Simulation summary

orthorhombic SnMgO (space group #51) / r2SCAN+rVV10 / E_form: -1.95 eV/atom
tetragonal GaFeMg (space group #129) / r2SCAN / theoretical band-gap energy: 0.00 eV
Zn2Sc2S5 (space group R-3m) / r2SCAN+rVV10 / net magnetization: 0.00 μ_B/atom
BaLa3Y2ScHfO12 (space group P1), (110) surface / r2SCAN / specific surface energy: 1.29 J m⁻²
trigonal Mo2ZnO6 (space group #150) / r2SCAN / modulus of rigidity: 95 GPa / E: 248 GPa
PtAl4Ge5 (space group Cmmm) / r2SCAN / mass per unit volume: 5.30 g/cc / energy above the lowest-energy combination of other phases: 46 meV per atom / E_coh per atom: 4.20 eV/atom / density of states at the Fermi energy: 0.20 per eV per atom
orthorhombic BeCd2Te3 (space group #36) / HSE06 / theoretical band-gap energy: 2.26 eV
monoclinic Mo4Y2BaO16 (space group #15) / r2SCAN+rVV10 / bulk modulus K: 65 GPa
triclinic GaInNi2O5 (space group #1) / r2SCAN+U / E_form: -1.67 eV/atom
Mg3Sn (space group Pm-3m), start: HSE06 / G0W0 from HSE06 with spin-orbit coupling / G₀W₀ margin of the topological class: 0.04 eV / signed inversion gap at the G0W0 level (negative when bands are inverted): -0.04 eV / lasting inversion energy E_inv at the G_0W_0 level: 0.00 eV
AlOsO4 (space group P-1) / r2SCAN / modulus of rigidity: 148 GPa / E: 370 GPa
cubic MoMgBa2O6 (space group #225) / HSE06 / theoretical band-gap energy: 3.45 eV [experiment: band gap = 2.7 eV (powder, diffuse reflectance)]
L21 HfFe2Si / r2SCAN / mass per unit volume: 10.54 g/cc / energy above the lowest-energy combination of other phases: 189 meV per atom / E_coh per atom: 5.41 eV/atom
tetragonal CrInZn2S5 (space group #98) / r2SCAN+rVV10 / maximum on-site magnetic moment: 2.74 μ_B / saturation magnetization: 0.00 T / FM stabilisation energy against the most favourable competing order: -9 meV per magnetic atom
tetragonal PtPdFe (space group #107) / r2SCAN / modulus of rigidity: 74 GPa / E: 199 GPa
cubic MnTa (211) surface (space group #221), non-spin-polarized / r2SCAN / work function: 3.83 eV